Simulation summary

Within r2SCAN+rVV10, rhombohedral chromium(III) chloride [R-3, no. 148] (remark: without LO-TO splitting) is found to have a top optical phonon of 376 cm-1.
ordered MoS0.25SeTe0.75 [P3m1, no. 156] (+1% biaxial strain in the (0001) plane) was studied in PBE+D3(BJ) (remark: without LO-TO splitting), where its top optical phonon equals 399 cm-1.
Experimentally, unstrained ZnGeAs2 (I-42d) has a highest zone-centre phonon of 276 cm⁻¹ (room-temperature micro-Raman). Within PET-OMat-S (machine-learned potential), chalcopyrite ZnGeAs2 [I-42d] (+1.5% uniaxial strain along [001]) (remark: without LO-TO splitting) is found to have a top optical phonon of 255 cm-1.
Within PBE, ordered Mg0.5Zn0.5O [R-3m, no. 166] (-2.4% biaxial strain in the (0001) plane) (remark: without LO-TO splitting) is found to have a top optical phonon of 544 cm-1.
A sheet of WSSe was studied in Stillinger-Weber (force field) (remark: without LO-TO splitting), where its top optical phonon equals 461 cm-1.
In experiments on CdS (F-43m), the highest zone-centre phonon is 246 cm⁻¹ (film, 4.1 nm, 100 K, in situ resonant Raman). Within Stillinger-Weber (force field), wurtzite CdS [P63mc] (+1% uniaxial strain along [11-20]) (remark: without LO-TO splitting) is found to have a top optical phonon of 382 cm-1.
Within PET-OMat-S (machine-learned potential), Mg2Cd2SeTe3 [Pmmm] (remark: without LO-TO splitting) is found to have a top optical phonon of 202 cm-1.
beta-tin selenide [Cmcm, no. 63] (-1% biaxial strain in the (010) plane) was studied in LDA (remark: without LO-TO splitting), where its top optical phonon equals 162 cm-1.
ordered TiSi0.625Ge0.375 [C2/m, no. 12] was studied in MACE-MPA-0 (machine-learned potential) (remark: doubtful; without LO-TO splitting), where its top optical phonon equals 372 cm-1.
LuScO2Br2 [P4mm, no. 99] was studied in PBE+D3(BJ) (remark: without LO-TO splitting), where its top optical phonon equals 582 cm-1.
Within SevenNet-0 (machine-learned potential), DyY2O4Cl [P4/mmm, no. 123] (remark: without LO-TO splitting) is found to have a top optical phonon of 541 cm-1.
Within r²SCAN, tungsten trioxide (WO3) [Cmcm, no. 63] (-3% uniaxial strain along [100], other dimensions held) (remark: without LO-TO splitting) is found to have a top optical phonon of 1030 cm-1.
Within PBEsol, Cs2MgS2O6 [R-3m, no. 166] (remark: without LO-TO splitting) is found to have a top optical phonon of 929 cm-1.
Within PBE, bismuth oxyselenide (Bi2O2Se) [I4/mmm, no. 139] (+0.75% uniaxial strain along [001]) (remark: without LO-TO splitting) is found to have a top optical phonon of 417 cm-1.
Cs2MoCdF6 [Fm-3m] was studied in r²SCAN (remark: doubtful; without LO-TO splitting), where its top optical phonon equals 476 cm-1.
Within PET-OMat-S (machine-learned potential), LiMgPdCd [F-43m, no. 216] (remark: without LO-TO splitting) is found to have a top optical phonon of 331 cm-1.